{"compound": "trigonal In5BN6", "space_group": "P3m1", "method": "DFT-PBE", "volume per atom [A^3/atom]": 15}
{"compound": "WSSe", "system": "two-dimensional structure, +1% in-plane biaxial strain", "method": "DFT-PBE", "energy relative to the unstrained structure [meV per atom]": 2.774, "mean normal membrane stress (tension positive) [N/m]": 1.510}
{"compound": "monoclinic TaMoSe4", "space_group": "Pm", "system": "keeping the TaMoS4 lattice", "method": "rev-vdW-DF2", "average nearest-neighbor distance [Å]": 2.523, "average distance from the Se site to its 3 nearest neighbors [Å]": 2.532}
{"compound": "hexagonal Nb3MoS8", "space_group": "P-6m2", "method": "DFT (LDA)", "total magnetic moment per atom [Bohr magnetons per atom]": 0.0}
{"compound": "cubic ordered Mg0.75Cd0.25O", "space_group": "Pm-3m", "system": "(111) biaxial strain, ε = -0.5%", "method": "AM05", "electron band mass [m₀]": 0.26}
{"compound": "corundum-type In2O3", "space_group": "R-3c", "system": "+1.5% uniaxial strain along [0001]", "method": "PET-OMat-S (machine-learned potential)", "energy relative to the unstrained structure [meV per atom]": 1.354, "uniaxial tensile stress (negative in compression) [GPa]": 2.156}
{"compound": "TiSi2C3", "space_group": "P3m1", "method": "DFT (LDA)", "remark": "doubtful: it includes the strain energy of another functional's geometry", "E_f [eV per atom]": -0.1}
{"compound": "cubic Ca3BiCl3", "space_group": "Pm-3m", "method": "DFT-PBEsol", "calculated density [g/cm³]": 3.459, "average nearest-neighbor distance [Å]": 2.968, "length of lattice vector a [Å]": 5.935, "average distance from the Bi site to its 6 nearest neighbors [Å]": 2.968}
{"compound": "tetragonal ordered YSc2.5Ga0.5N4", "space_group": "P4/mmm", "method": "DFT-PBE", "calculated Eg^dir [eV]": 0.147}
{"compound": "monoclinic ordered Sn0.375Si0.625", "space_group": "C2/c", "system": "under uniaxial strain of -1.2% in the [100] direction", "method": "DFT (LDA)", "volume per atom [A^3/atom]": 24}
{"compound": "SnMgO2", "space_group": "Cm", "method": "r2SCAN+D3(BJ)", "calculated Eg^dir [eV]": 2.849}
{"compound": "trigonal ScInGaN3", "space_group": "P3m1", "system": "under biaxial strain of -2.4% in the (10-10) plane, other dimensions fixed", "method": "DFT-PBEsol", "remark": "doubtful", "reciprocal of the direction-averaged inverse hole effective mass [m₀]": 0.659}
{"compound": "trigonal MgZnAsI", "space_group": "P3m1", "method": "PBE+D3(BJ)", "remark": "without LO-TO splitting", "top zone-centre optical mode [1/cm]": 351}
{"compound": "monoclinic ordered Pb3HgS1.5Se2.5", "space_group": "Pm", "method": "DFT (r2SCAN)", "average distance from the Hg site to its 6 nearest neighbors [Å]": 3.106}
{"compound": "stannite-type Cu2CoSiS4", "system": "pressure: 5 GPa", "method": "DFT-PBEsol", "volume per atom [A^3/atom]": 16, "observed": "Cu2CoSiS4 (I-42m) at ambient pressure: volume 17.87 Å³/atom (diffraction)"}
{"compound": "manganese iodide", "system": "two-dimensional structure, -1% uniaxial strain along the shortest lattice vector", "method": "DFT-PBEsol", "resulting in-plane strain in the transverse direction [%]": 0.288}